{"compound": "AgTlTe2", "space_group": "I-4m2", "method": "PBE+SOC", "remark": "doubtful: it includes the strain energy of another functional's geometry", "formation energy [eV per atom]": -0.01, "experimental value": "formation enthalpy -62.1 kJ/mol (298 K, EMF)"}
{"compound": "Mn5Co3", "space_group": "Im-3m", "method": "LDA", "remark": "doubtful: it includes the strain energy of another functional's geometry", "formation energy [eV per atom]": 0.14}
{"compound": "TiW2MoS8", "space_group": "Pmm2", "method": "LAK", "remark": "doubtful: it includes the strain energy of another functional's geometry", "formation energy [eV per atom]": -0.94}
{"compound": "Rb2KMn3F9", "space_group": "P63/mmc", "method": "PBE+U", "formation energy [eV per atom]": -3.01}
{"compound": "C15 CaNi2", "method": "TPSS", "remark": "doubtful: it includes the strain energy of another functional's geometry", "formation energy [eV per atom]": -0.10}
{"compound": "CuSnO2", "space_group": "P4mm", "method": "vdW-DF", "remark": "doubtful: it relaxed to a cell whose proportions differ from the given one's by over 8%", "formation energy [eV per atom]": -0.93}
{"compound": "ScCdInC2", "space_group": "P-4m2", "method": "PET-OMAD-S (machine-learned potential)", "formation energy [eV per atom]": 0.78}
{"compound": "Pb2ZnN2", "space_group": "I4/mmm", "method": "MACE-MPA-0 (machine-learned potential)", "formation energy [eV per atom]": 0.47}
{"compound": "VO2(B)", "space_group": "C2/m", "method": "AM05", "remark": "doubtful: it includes the strain energy of another functional's geometry", "formation energy [eV per atom]": -2.36, "experimental value": "VO2 (distorted TiO2 type, P21/c): formation enthalpy -718 kJ/mol"}
{"compound": "NbOsO4", "space_group": "Cmmm", "method": "r²SCAN", "formation energy [eV per atom]": -1.87}
{"compound": "Sr2TiSnO6", "space_group": "I4/m", "method": "SCAN", "remark": "doubtful: it includes the strain energy of another functional's geometry", "formation energy [eV per atom]": -3.03}
{"compound": "Tb2NiSi2", "space_group": "C2/m", "method": "GGA-PBE", "formation energy [eV per atom]": -0.81}
{"compound": "CaMgAsI", "space_group": "Pmm2", "method": "r²SCAN", "formation energy [eV per atom]": -1.09}
{"compound": "RbWP2F", "space_group": "P4/mmm", "method": "PET-MAD-S 1.6 (machine-learned potential)", "formation energy [eV per atom]": -0.67}
{"compound": "W3MoGeSi7", "space_group": "Imm2", "method": "r²SCAN", "remark": "doubtful: it includes the strain energy of another functional's geometry", "formation energy [eV per atom]": -0.28}
{"compound": "InCuO", "space_group": "Cmme", "method": "GGA-PBEsol", "remark": "doubtful: it includes the strain energy of another functional's geometry", "formation energy [eV per atom]": -0.46}
{"compound": "CdNi2O4", "space_group": "I41/a", "method": "GGA-PBEsol", "formation energy [eV per atom]": -0.91}
{"compound": "HfMoS4", "space_group": "P-6m2", "method": "PET-MAD-S 1.6 (machine-learned potential)", "remark": "doubtful: it includes the strain energy of another functional's geometry", "formation energy [eV per atom]": -1.21}
{"compound": "beta-GaTe", "method": "LDA", "remark": "doubtful: it includes the strain energy of another functional's geometry", "formation energy [eV per atom]": -0.29, "experimental value": "GaTe (C2/m): formation enthalpy -0.40421 eV/atom (298 K, calorimetry)"}
{"compound": "Sr3MnVO6", "space_group": "R-3c", "method": "PBE+U", "formation energy [eV per atom]": -2.83}
{"compound": "InGa2Sb3", "space_group": "Cm", "system": "Cm order with 44% unlike pairs", "method": "LAK", "remark": "doubtful: it includes the strain energy of another functional's geometry", "formation energy [eV per atom]": -0.26}
{"compound": "InSe", "space_group": "Pnma", "method": "r²SCAN", "remark": "doubtful: it includes the strain energy of another functional's geometry", "formation energy [eV per atom]": -0.51, "experimental value": "InSe (R3m): formation enthalpy -118 kJ/mol, or -0.611 eV per atom (at 298 K)"}
{"compound": "Cr3Fe3GaBi", "space_group": "Pm", "method": "GGA-PBEsol", "formation energy [eV per atom]": 0.30}
{"compound": "Re2SSe3", "space_group": "P3m1", "method": "rev-vdW-DF2", "formation energy [eV per atom]": -0.15}
{"compound": "BaPbHf2O6", "space_group": "P4/mmm", "method": "revPBE", "remark": "doubtful: it includes the strain energy of another functional's geometry", "formation energy [eV per atom]": -2.87}
{"compound": "delta-VN", "method": "SevenNet-l3i5 (machine-learned potential)", "formation energy [eV per atom]": -1.00, "experimental value": "formation enthalpy -218 kJ/mol (face centred cubic)"}
{"compound": "Ga6P2As3Sb", "space_group": "Cm", "method": "PET-OMAD-S (machine-learned potential)", "formation energy [eV per atom]": -0.29}
{"compound": "Al2B4N3P3", "space_group": "Cm", "method": "GGA-PBEsol", "formation energy [eV per atom]": -0.52}
{"compound": "C3Si7", "space_group": "Imm2", "method": "SevenNet-0 (machine-learned potential)", "formation energy [eV per atom]": 0.16}
{"compound": "MgCd2ZnSe4", "space_group": "R3m", "method": "SevenNet-0 (machine-learned potential)", "formation energy [eV per atom]": -0.80}
{"compound": "Ga4PAsSb2", "space_group": "Cm", "method": "SCAN", "remark": "doubtful: it includes the strain energy of another functional's geometry", "formation energy [eV per atom]": -0.24}
{"compound": "LiNb4O5F", "space_group": "P4/mmm", "method": "SCAN", "remark": "doubtful: it includes the strain energy of another functional's geometry", "formation energy [eV per atom]": -2.49}